D022 TaNi3 (I4/mmm) was studied in r2SCAN-L, where its average volume per atom equals 12.2 Å³ per atom. As measured, it has a volume of 12.26 Å³/atom (diffraction).

Within r2SCAN meta-GGA, SrCaNCl (#186) is found to have a lowest q = 0 optical phonon frequency ν_opt (minus sign if imaginary) of 50.83 1/cm, a mean electronic dielectric constant ε_∞ of 4.290, a n_∞ (orientational average) of 2.071 and an optical anisotropy Δn (n_e − n_o) of -0.093.

Within Stillinger-Weber (force field), CdZn4Te5 (R3m) is found to have a modulus of rigidity (Hill average) of 20.39 GPa, a Hill-averaged Young's modulus of 53.88 GPa, an elastic stiffness coefficient c11 of 83.05 GPa, an elastic stiffness coefficient c12 of 37.82 GPa, an elastic stiffness coefficient c13 of 33.38 GPa and an elastic stiffness coefficient c33 of 77.48 GPa.

fcc V was studied in DFT-LDA, where its density of states N(E) averaged over approximately E_F ± 0.2 eV equals 1.673 states/eV per atom, its avg. Fermi velocity v_F equals 3.658 10⁵ m/s and its ΔE vs. BCC equals 285.2 meV per atom.

Ga3BP4 (R3m) (-1% uniaxial strain along [0001]) was studied in GW (G0W0@HSE06), where its theoretical lowest direct band-gap energy E_dir equals 1.800 eV.

CaPbTi2O6 (P4mm) was studied in MACE-MPA-0+D3(BJ) (machine-learned potential), where its enthalpy of formation equals -2.92 eV per atom.

Within DFT (PBEsol), NaCdIrH₆ (#216) (at 7.5 GPa) is found to have a lowest q = 0 optical phonon frequency ν_opt (minus sign if imaginary) of 99.75 1/cm.

ordered In₀.₂₅Al₀.₇₅S (#186) was studied in rVV10, where its average electron effective mass equals 0.54 m0.